Simulation summary

| formula | symmetry | method | result | experiment |
|---|---|---|---|---|
| B33 NiZr | Cmcm, orthorhombic | DFT-r2SCAN | Drude plasma frequency in the a direction 4.2 eV; Drude plasma frequency along b 3.5 eV; plasma frequency ωp along c 3.3 eV | - |
| NiBa2Si3 | P-62m, hexagonal | DFT-r2SCAN | Drude plasma frequency in the a direction 1.4 eV; plasma frequency ωp along c 4.3 eV | - |
| InCu2La2 | P4/mbm, tetragonal | DFT-r2SCAN | plasma frequency 3.4 eV; vF,rms 0.39 ×10⁶ m/s; ħω_ln 7.7 meV; Allen–Dynes root-mean-square phonon frequency ω2 9.8 meV; λ⟨ω²⟩ 66 meV²; phonon energy at which the cumulative electron-phonon coupling λ(ω) reaches half its total 8.2 meV | - |
| Nb2TiB2 | P4/mbm, tetragonal | DFT-r2SCAN | Drude plasma frequency in the a direction 4.3 eV; plasma frequency ωp along c 4.8 eV | - |
| Ni2YP2 | I4/mmm, tetragonal | DFT-r2SCAN | plasma frequency 4.2 eV; vF,rms 0.54 ×10⁶ m/s; ħω_ln 22 meV; Allen–Dynes root-mean-square phonon frequency ω2 27 meV; λ⟨ω²⟩ 200 meV²; phonon energy at which the cumulative electron-phonon coupling λ(ω) reaches half its total 19 meV | - |
| CrB-type NiHf | - | DFT-r2SCAN | plasma frequency 3.9 eV; vF,rms 0.42 ×10⁶ m/s; spin-summed Fermi-level DOS 0.53 per eV per atom; λ 0.37; electron-phonon coupling parameter for transport 0.35; phonon energy ħω where cumulative λtr(ω) reaches λtr/2 12 meV | - |
| ordered W0.75Mo0.25 | Immm, orthorhombic | DFT-r2SCAN | plasma frequency 7.5 eV; vF,rms 0.91 ×10⁶ m/s; spin-summed Fermi-level DOS 0.42 per eV per atom; λ 0.29; electron-phonon coupling parameter for transport 0.28; phonon energy ħω where cumulative λtr(ω) reaches λtr/2 21 meV | - |
| Rh2DySi2 | I4/mmm, tetragonal | DFT-r2SCAN | plasma frequency 4.4 eV; vF,rms 0.52 ×10⁶ m/s; spin-summed Fermi-level DOS 0.44 per eV per atom; λ 0.34; electron-phonon coupling parameter for transport 0.34; phonon energy ħω where cumulative λtr(ω) reaches λtr/2 18 meV | - |
| SnCdLi2 | Fm-3m, cubic | PBEsol + spin-orbit coupling | plasma frequency 6.5 eV; vF,rms 1.01 ×10⁶ m/s; spin-summed Fermi-level DOS 0.28 per eV per atom; λ 0.68; electron-phonon coupling parameter for transport 0.73; phonon energy ħω where cumulative λtr(ω) reaches λtr/2 6.6 meV | - |
| Ni2SbTe2 | P63/mmc, hexagonal | PBEsol + spin-orbit coupling | plasma frequency 3.9 eV; vF,rms 0.51 ×10⁶ m/s; ħω_ln 12 meV; Allen–Dynes root-mean-square phonon frequency ω2 16 meV; λ⟨ω²⟩ 65 meV²; phonon energy at which the cumulative electron-phonon coupling λ(ω) reaches half its total 12 meV | - |
| SrIrGe3 | I4mm | DFT-r2SCAN | plasma frequency 4.1 eV; vF,rms 0.64 ×10⁶ m/s; spin-summed Fermi-level DOS 0.32 per eV per atom; λ 0.43; electron-phonon coupling parameter for transport 0.41; phonon energy ħω where cumulative λtr(ω) reaches λtr/2 14 meV | - |
| Cd2Au4Ca | I4/mmm, tetragonal | DFT-r2SCAN | plasma frequency 5.6 eV; vF,rms 0.92 ×10⁶ m/s; spin-summed Fermi-level DOS 0.29 per eV per atom; λ 0.35; electron-phonon coupling parameter for transport 0.36; phonon energy ħω where cumulative λtr(ω) reaches λtr/2 7.1 meV | - |
| ZrSi2-type hafnium disilicide | - | PBEsol + spin-orbit coupling | plasma frequency 3.7 eV; vF,rms 0.62 ×10⁶ m/s; spin-summed Fermi-level DOS 0.22 per eV per atom; λ 0.23; electron-phonon coupling parameter for transport 0.22; phonon energy ħω where cumulative λtr(ω) reaches λtr/2 26 meV | plasma energy 1.5 eV (Drude parameters from optical data collated by Nava et al.) |
| Zn2AgRhBa4 | P-6m2, hexagonal | DFT-r2SCAN | plasma frequency 2.3 eV; vF,rms 0.38 ×10⁶ m/s; ħω_ln 7.0 meV; Allen–Dynes root-mean-square phonon frequency ω2 9.1 meV; λ⟨ω²⟩ 22 meV²; phonon energy at which the cumulative electron-phonon coupling λ(ω) reaches half its total 7.3 meV | - |
| La2O | P4/mmm, tetragonal | DFT-r2SCAN | plasma frequency 5.3 eV; vF,rms 0.49 ×10⁶ m/s; ħω_ln 9.7 meV; Allen–Dynes root-mean-square phonon frequency ω2 14 meV; λ⟨ω²⟩ 290 meV²; phonon energy at which the cumulative electron-phonon coupling λ(ω) reaches half its total 9.2 meV | - |
| CoLaGe3 | I4mm, tetragonal | DFT-r2SCAN | plasma frequency 3.5 eV; vF,rms 0.50 ×10⁶ m/s; ħω_ln 17 meV; Allen–Dynes root-mean-square phonon frequency ω2 20 meV; λ⟨ω²⟩ 110 meV²; phonon energy at which the cumulative electron-phonon coupling λ(ω) reaches half its total 18 meV | - |